{"compound": "Li2FeCl5", "space_group": "C2/c", "method": "r²SCAN+U", "volume [Å³/atom]": 20.2}
{"compound": "Hg3CdSb4", "space_group": "P-1", "system": "no spin", "method": "r2SCAN", "volume [Å³/atom]": 29.9}
{"compound": "Y6Se9S2", "space_group": "Pm", "method": "r2SCAN", "volume [Å³/atom]": 23.3}
{"compound": "La2YbO4I", "space_group": "P4/mmm", "method": "r2SCAN", "volume [Å³/atom]": 19.6}
{"compound": "Na2LiAlF6", "space_group": "P21/c", "method": "PBE", "volume [Å³/atom]": 11.0, "experimental value": "volume = 10.63 Å³/atom (293 K, diffraction)"}
{"compound": "Hf5Sn2Se12", "space_group": "C2/m", "method": "r²SCAN+rVV10", "volume [Å³/atom]": 28.2}
{"compound": "Be2BrCl3", "space_group": "P21", "method": "HSE06", "volume [Å³/atom]": 27.3}
{"compound": "KAuTe4", "space_group": "P2/c", "method": "r²SCAN+rVV10", "volume [Å³/atom]": 35.3}